First-principles data

formula	symmetry	system	theory	result	experiment
Hf3WC4	R-3m	-	DFT-r2SCAN	bulk modulus B 282 GPa	-
Li2HfO3(110) slab	C2/c	-	DFT-r2SCAN	surface energy γ 1.04 J m-2	-
Ca2NiAu(001) slab	P-1	no spin	DFT-r2SCAN	E_vac − EF 2.52 eV	-
Co2HfGe	P63/mmc	-	DFT-r2SCAN	maximum on-site magnetic moment 1.22 Bohr magnetons; magnetization 0.00 T; Fermi-level spin polarization magnitude 0.00 %; ferromagnetic stabilization energy relative to the lowest competing magnetic order -45 meV per magnetic atom	-
La2TiTe4Se	Pnma	-	DFT-HSE06	theoretical VBM–CBM gap 0.99 eV	-
Rh2InSn3	Fmm2	-	DFT-r2SCAN	volume 19.7 A^3/atom	-
Li2TaGa	P4mm	-	DFT-r2SCAN	net magnetization 0.00 μB per atom	-
AlSiAsO6	P42nm	-	DFT-r2SCAN	theoretical density 4.90 g/cm^3; cohesive energy (E_coh) 5.53 eV atom⁻¹	-
TiNb3S6(100) slab	Pmma	-	r2SCAN+rVV10	surface energy γ 1.10 J m-2	-
Lu2Te3	R-3m	-	DFT-r2SCAN	theoretical density 7.12 g/cm^3; E_compound − E_competing phases 70 meV/atom; cohesive energy (E_coh) 4.58 eV atom⁻¹	Lu2Te3 (orthorhombic, Fddd): density 7.8 g/cm³ (298 K)
K15Ga7Al8O27(NH)(OH)F3(010) slab	P1	-	DFT-r2SCAN	surface energy γ 0.92 J m-2	-
GeVO4(110) slab	Cmcm	-	DFT-r2SCAN	surface energy γ 0.47 J m-2	-
LaTaO4	P21	-	HSEsol	static dielectric constant ε0 40.3	LaTaO4 (monoclinic P21/c): static permittivity 21.2 (ceramic, 300 K, infrared reflectivity fit)
α-WB(001) slab	-	-	DFT-r2SCAN	E_vac − EF 4.56 eV	-
Li7Ag2As3	Cc	-	DFT-r2SCAN	theoretical direct gap Eg^dir 0.99 eV; theoretical electronic band gap Eg with SOC included 0.93 eV	-
CaLaGaHfO6	Pc	neutral vacant O site	DFT-r2SCAN	net moment change per monovacancy (ΔM_vac) 0.00 Bohr magnetons	-